DFT results

revTPSS gives barium zirconium titanium oxide (Ba4Zr3TiO12) (P4/mmm) (remark: doubtful: it includes the strain energy of another functional's geometry) a formation energy of -3.30 eV/atom.
r2SCAN predicts that lead zirconium titanium oxide (Pb3ZrTi2O9) (Cm) has a volume of 13.5 Å³/atom.
SevenNet-0 (machine-learned potential) gives InLi3O2 (Cmce) (remark: doubtful: it relaxed to a cell whose proportions differ from the given one's by over 8%; without LO-TO splitting) a highest zone-center phonon frequency of 677 cm-1.
PBEsol predicts that scandium zinc aluminum oxide (ScZnAlO4) (R3m) (+1% biaxial strain parallel to (0001)) has a strain normal to the (0001) plane of -0.862 %.
PBE predicts that potassium yttrium tetrafluoride (R-3m) (under +1.5% shear between [0001] and [1-100]) (remark: without LO-TO splitting) has a highest zone-center phonon frequency of 436 cm-1.
rigid-ion Morse (force field) predicts that GeSiO4 (Cmmm) ((001) biaxial strain, ε_∥ = +1.5%, ε_⊥ = 0) has an energy relative to the unstrained cell of 7.267 meV/atom and a mean in-plane stress, positive in tension of 8.322 GPa.
PBEsol gives In3GaAl2Sb6 (Cm) (-0.8% biaxial strain in the (100) plane) a longest distance from Ga to its first shell of neighbours of 2.692 Å and a strain normal to the (100) plane of 0.563 %.
B3LYP predicts that In5BN6 (Pmm2) has a calculated smallest direct gap of 0.895 eV.
Measurements on HgO (montroydite, Pnma) find a formation enthalpy of -21.71 kcal/mol (red form). SevenNet-0+D3(BJ) (machine-learned potential) predicts that zinc-blende mercuric oxide has a formation energy of -0.27 eV/atom.
When CdS (F-43m) is measured, the formation enthalpy is -148 kJ/mol (give or take 0.022, at 298 K, by oxide melt solution calorimetry). PBE+D4 predicts that hawleyite (cadmium sulfide) has a formation energy of -0.69 eV/atom.
WC predicts that intermetallic InGa2Bi3 (I-4m2) has a density of states within about 0.2 eV of the Fermi level of 0.151 states/eV per atom.
PW91 predicts that scandium lanthanum aluminum oxide (Sc2LaAlO6) (R3) (remark: doubtful: it includes the strain energy of another functional's geometry) has a formation energy of -3.50 eV/atom.
Tersoff (force field) predicts that Si5C3 (P-43m) (-3% biaxial strain parallel to (001)) has a lowest optical phonon at the zone centre (negative if imaginary) of 402.4 cm⁻¹.
PBE gives VTaCSi (R3m) ([0001] axis strained uniaxially by +1%) a volume of 13.0 Å³/atom.
BLYP gives titanium nickel germanide (TiNiGe) (Pnma) a volume of 14.7 Å³/atom.
PBEsol gives indium gallium phosphide (InGa3P4) (R3m) a mean electron effective mass of 0.12 m_e.